Crystal, Case, Theory, Theoretical band gap E_g [eV], experimental value
titania(B), +1.6% biaxial strain in the (001) plane, revPBE, 2.66, "TiO2 (TiO2 (B), C2/m): band gap 3.0 eV (n-type)"
matlockite PbFCl, -3% biaxial strain in the (100) plane, HSE06@PBE, 4.44, "unstrained PbFCl (P4/nmm): band gap 5.2 eV (single crystal, reflection spectroscopy)"